## ordered MoS0.5Te1.5 in P-3m1, trigonal
HSEsol results
remark: doubtful: the smearing may have much effect on the result
calculated VBM–CBM gap: 0.19 eV

## ordered Ga0.875Al0.125As in P3m1, trigonal
HSE06@PBE results
calculated minimum direct band gap: 1.308 eV

## Sc2Al2Sn in P4/mbm, tetragonal
PET-OMat-S (machine-learned potential) results
E_f: -0.43 eV atom⁻¹

## Sb2SeTe2 in R3m, rhombohedral, (0001)-plane biaxial strain: +1.6%
HSE06@PBE results
remark: doubtful: the gap is so narrow that the bands may be crossed or inverted
calculated VBM–CBM gap: 0.10 eV
measured: unstrained Sb2SeTe2 (alloy, R-3m): band gap 0.38 eV (4.2 K, infrared transmission)

## YSc3Al3N7 in I4mm, tetragonal
DFT (PBEsol) results
calculated VBM–CBM gap: 0.00 eV

## Ca4V3RuO12 in I4/mmm, tetragonal
PBE+U results
E_f: -2.70 eV atom⁻¹

## NbO2 in Fm-3m, cubic
vdW-DF2 results
E_f: -2.61 eV atom⁻¹
measured: NbO2 (I41/a): formation enthalpy -796.2 kJ/mol (298 K)

## zincite (ZnO), [1-100], [0001] shear strain component = +3.6%
DFT (PBE) results
avg. NN distance r_NN: 2.002 Å
smallest first-neighbour distance of zinc: 2.002 Å
longest Zn–neighbour distance in the first coordination sphere: 2.012 Å

## In3PAs2 in Imm2
DFT (PBEsol) results
remark: doubtful
polycrystalline shear modulus in the Voigt-Reuss-Hill approximation: 26.15 GPa
aggregate Young's modulus Y (VRH): 68.36 GPa
Poisson's ratio (Hill): 0.307
empirical Vickers hardness estimate: 3.949 GPa
longitudinal sound velocity v_l (polycrystalline): 4.196 km s⁻¹
transverse sound velocity v_t of the polycrystalline aggregate: 2.215 km s⁻¹

## LiCl in I4/mmm
rev-vdW-DF2 results
atomic volume: 20.1 A^3/atom
measured: LiCl (Fm-3m): volume 17.00 Å³/atom (diffraction)

## CrCoBr4 in Cmmm, orthorhombic, under 2 GPa
SevenNet-l3i5 (machine-learned potential) results
atomic volume: 23.9 A^3/atom

## CdYPd in P-62m
SevenNet-0 (machine-learned potential) results
remark: without LO-TO splitting
highest Γ-point phonon frequency: 134 1/cm

## Na2VMoO4 in C2/m
DFT (PBEsol) results
remark: doubtful
cell parameter a: 11.44 Å
unit-cell edge length b: 2.875 Å
cell parameter along the c axis: 4.972 Å
theoretical density: 5.268 g/cm³
avg. NN distance r_NN: 2.109 Å
β angle of the conventional unit cell: 98.09 °

## NbReS4, two-dimensional (2D) nanosheet
DFT (PBEsol) results
avg. NN distance r_NN: 2.389 Å
distance between the outermost atomic planes: 3.190 Å
cell parameter a: 3.165 Å
unit-cell edge length b: 5.485 Å
mean distance d_avg of the 6 nearest atoms from the Re site: 2.382 Å

## ZnGeN2 in P21/c, monoclinic
DFT (PBE) results
harmonic mean of the directional hole effective masses: 0.590 m₀

## CaBe2Sb2 in P-3m1, trigonal
PET-OMAD-S (machine-learned potential) results
lowest optical phonon frequency at Γ (imaginary shown as negative): 40.34 1/cm